DFT results

HSE06 run on SnVO4 (space group Cmmm) finished: calculated band gap = 2.74 eV
r2SCAN+U+rVV10 run on copper(II) metavanadate (space group Pbcn, no. 60) finished: volume = 9.9 Å³/atom
r²SCAN run on Lu2N (space group P-6m2, no. 187) finished: shear modulus = 67 GPa, Young's modulus = 163 GPa
HSE06, as a correction to r2SCAN+rVV10 run on InO(OH) (space group Pmn21), (010) surface (remark: about 1.2 eV more on a face of like energy) finished: ionisation energy by HSE06 at the most stable face = 6.24 eV, electron affinity by HSE06 = 2.53 eV
derived from HSE06, and from the study of a defect (r2SCAN, against HSE06's band edges, with one trapped carrier's self-interaction removed) run on HgZnGe2O6 (space group C2/c), Ga on Ge's site finished: distance of the dopant's acceptor level from the nearer band edge = 1.01 eV
r²SCAN run on AsHfRh(10-13) surface (space group P6_3mc, no. 186) finished: surface energy = 1.82 J/m2
GGA-PBEsol run on Ir16Si9 (space group Fm-3m, no. 225) finished: formation energy = -0.54 eV/atom
GGA-PBEsol run on tsumoite (bismuth monotelluride) finished: volume = 33.6 Å³/atom; vs expt.: volume 33.94 Å³/atom (diffraction)
r2SCAN+rVV10 run on HfTe4V (space group P2/m, no. 10) finished: largest atomic moment = 1.78 μB, magnetisation = 0.10 T, size of the spin polarisation at Fermi level = 43 %, lead of parallel spins over the best other order = 20 meV per magnetic atom
r2SCAN+D4 run on B3C26N3(11-20) surface (space group R3m, no. 160) finished: surface energy = 4.97 J/m2
r²SCAN run on Al4MnNi3(01-18) surface (space group R-3m, no. 166) finished: work function = 4.69 eV
r²SCAN run on bismuth orthoborate (space group P2_1/c, no. 14) finished: density = 6.80 g/cm³, energy above competing phases = 6 meV/atom, cohesive energy = 5.38 eV/atom
r²SCAN run on Al2O9Te2 (space group R-3c, no. 167) finished: bulk modulus = 213 GPa
r2SCAN+rVV10 run on K2Ag (space group P63/mmc), (10-12) surface finished: surface energy = 0.07 J/m2
r2SCAN+rVV10 run on Ba2ThAs2Se (space group R-3m) finished: formation energy = -1.82 eV/atom
r2SCAN+rVV10 run on AgAs2LiMg2 (space group I-42d, no. 122) finished: formation energy = -0.63 eV/atom
r²SCAN run on Bi23RuO37 (space group P1) finished: bulk modulus = 41 GPa
r2SCAN+U run on AtCuMn14S14 (space group I-4, no. 82) finished: net magnetic moment = 0.00 μB/atom
r²SCAN run on Ba2GaLuSe5 (space group Cmc2_1, no. 36) finished: bulk modulus = 39 GPa
r2SCAN+rVV10 run on CsPd2InGe (space group P4/nmm), no spin finished: density = 7.33 g/cm³, cohesive energy = 3.67 eV/atom, states at Fermi level = 0.477 per eV per atom
r²SCAN run on Ca2N3Ta (space group Cmc2_1, no. 36) finished: bulk modulus = 95 GPa
r²SCAN run on SrHf2ZrN4 (space group R-3m), (0001) surface finished: work function = 3.21 eV
r²SCAN run on K2ZnSi (space group Cmcm) finished: net magnetic moment = 0.00 μB/atom
GGA-PBEsol run on Li2PtAl2 (space group R-3m), (0001) surface finished: work function = 2.68 eV
r²SCAN run on B2HMoTeTi4 (space group I4/mcm, no. 140), face: (0 0 1) finished: mean surface energy of the equilibrium shape = 1.76 J/m², share of the equilibrium shape on its main form of face = 41 %, flatness of the equilibrium shape = 1.83, elongation of the equilibrium shape = 1, sphericity of the equilibrium shape = 0.88, formation energy of a 5 nm particle = -0.526 eV per atom
r2SCAN+rVV10 run on Ba3BiLiTe2(100) surface (space group Cmce, no. 64) finished: surface energy = 0.37 J/m2
r²SCAN run on Pd16Ta5Ti7 (space group Pmmm, no. 47) finished: shear modulus = 41 GPa, Young's modulus = 115 GPa
r2SCAN+rVV10 run on In9AlSb2As8 (space group P-4) finished: formation energy = -0.34 eV/atom
GGA-PBEsol run on tetragonal rutile vanadium(IV) oxide finished: mean surface energy of the equilibrium shape = 0.51 J/m², share of the equilibrium shape on its main form of face = 80 %, flatness of the equilibrium shape = 1, elongation of the equilibrium shape = 2.59, formation energy of a 5 nm particle = -2.385 eV per atom
r²SCAN run on Al2CuLiS3Se2Zn (space group C222_1, no. 20) finished: formation energy = -1.05 eV/atom
HSE06 run on r-boron monosulfide (space group R-3m, no. 166) finished: calculated band gap = 2.93 eV; vs expt.: optical gap 3.1 eV (rhombohedral (r-BS), powder, absorption onset at 400 nm, p-type, UV-vis absorption)
r²SCAN run on cubic dititanium carbide finished: shear modulus = 81 GPa, Young's modulus = 206 GPa